{"compound": "HfISe", "space_group": "P4_2/mmc, no. 131", "method": "r²SCAN+rVV10", "atomic volume [A^3/atom]": 27.2}
{"compound": "O3RaZr", "space_group": "Pm-3m, no. 221", "method": "DFT-HSE06", "atomic volume [A^3/atom]": 15.1}
{"compound": "LiLaPd2", "space_group": "Pmmn", "method": "DFT-r2SCAN", "atomic volume [A^3/atom]": 20.2}
{"compound": "ordered Mg0.6Hg0.4S", "space_group": "I-4m2, no. 119", "method": "r²SCAN+rVV10", "atomic volume [A^3/atom]": 23.6}
{"compound": "LaO6RuSrZn", "space_group": "P2_1, no. 4", "method": "DFT-r2SCAN", "atomic volume [A^3/atom]": 12.4}
{"compound": "Cu2S2Se2SnZn", "space_group": "Fmm2, no. 42", "method": "DFT-r2SCAN", "atomic volume [A^3/atom]": 21.4}
{"compound": "Ru2W", "space_group": "Cmcm, no. 63", "system": "NSP calculation", "method": "DFT-r2SCAN", "atomic volume [A^3/atom]": 14.3}
{"compound": "Mg16Sr3", "space_group": "P6_3/mmc, no. 194", "method": "DFT-r2SCAN", "atomic volume [A^3/atom]": 26.9}
{"compound": "NiSi2Ti2", "space_group": "C2/m, no. 12", "method": "DFT-r2SCAN", "atomic volume [A^3/atom]": 13.8}
{"compound": "melilite-type MnO7Si2Sr2", "observed": "volume 14.21 Å³/atom (293 K, diffraction)", "method": "r²SCAN+U+rVV10", "atomic volume [A^3/atom]": 14.1}
{"compound": "CaScAs", "space_group": "I4/mmm", "method": "DFT-PBEsol", "atomic volume [A^3/atom]": 23.0}
{"compound": "TaCo4Be3", "space_group": "P4/mmm", "method": "DFT-r2SCAN", "atomic volume [A^3/atom]": 10.0}
{"compound": "Fe64SnSi63", "space_group": "Pm-3m", "method": "DFT-r2SCAN", "atomic volume [A^3/atom]": 10.2}
{"compound": "CdIn4Sb4S", "space_group": "R3m", "method": "r²SCAN+rVV10", "atomic volume [A^3/atom]": 32.9}
{"compound": "Ag2In2SSe3", "space_group": "C2, no. 5", "method": "HSE06+D3", "atomic volume [A^3/atom]": 26.0}
{"compound": "AsGe3LiTe5", "space_group": "R3m, no. 160", "method": "HSE06+D3", "atomic volume [A^3/atom]": 24.6}